Formula; Symmetry; measured; Method; Volume [Å^3/atom]
Lu₂UO₆; No. 136; -; PBE; 14.5
Lu₃Ni₃Pb₄; No. 220; -; r2SCAN; 21.7
Sm2MnVO6; P21/c; -; r²SCAN+U; 11.9
LiCdI3; R3m; -; r²SCAN+rVV10; 34.2
Li₃TlSnSe₄; No. 111; -; r2SCAN; 30.8
CsCuF5; Cc; -; r2SCAN; 17.2
HgThF₆; No. 187; -; r2SCAN; 13.1
LuWO4; P-1; -; r2SCAN; 12.3
AgGaSiS4; I-4; -; HSEsol; 21.5
ScI₃; No. 194; -; HSE06+D3; 41.4
LiYOTe; No. 129; -; r²SCANh; 19.3
Zr₆CdPb; No. 187; -; r2SCAN; 22.6
KTlAl₂Se₄; No. 97; -; r²SCAN+rVV10; 25.6
NiMnVO₅; No. 15; -; PBE+U; 12.4
Co₂Pt₈Si; No. 123; -; r2SCAN; 14.8
Sr₂CoO₂Cl₂; No. 139; -; r²SCAN+rVV10; 17.4
BaGa₂Te₄; No. 125; -; r²SCAN+rVV10; 34.7
GaMoO₃; No. 155; -; r²SCAN+U+rVV10; 10.7
Mg₂Ni₃Bi; No. 164; -; r2SCAN; 14.9
MnV2O5; C2/c; -; r²SCAN+U; 12.4
Pt₃Ga; No. 176; Pt3Ga (P4/mbm): volume 14.76 Å³/atom (diffraction); r2SCAN; 15.1
NaOH·2H₂O; No. 25; -; r²SCAN+rVV10; 8.1
ReSbO₆; No. 46; -; r2SCAN; 16.9
YScNiAl₂; No. 12; -; r2SCAN; 19.6
Sr₃Ni₄O₁₂; No. 187; -; r²SCAN+U; 12.5
TlLaO₃; No. 148; -; r2SCAN; 16.0
LiLuPtIn; No. 216; -; PBEsol; 18.1
CuInP₂Se₆; No. 159; -; r²SCAN+rVV10; 24.1
Na2RuIrO6; R-3; -; r²SCAN+rVV10; 12.2
Rb₂CuFeCl₆; No. 225; -; r²SCAN+rVV10; 23.3
Tl₅ScO₄; No. 15; -; r²SCAN+rVV10; 20.1
KYBe₄N₄; No. 140; -; r²SCAN+rVV10; 11.7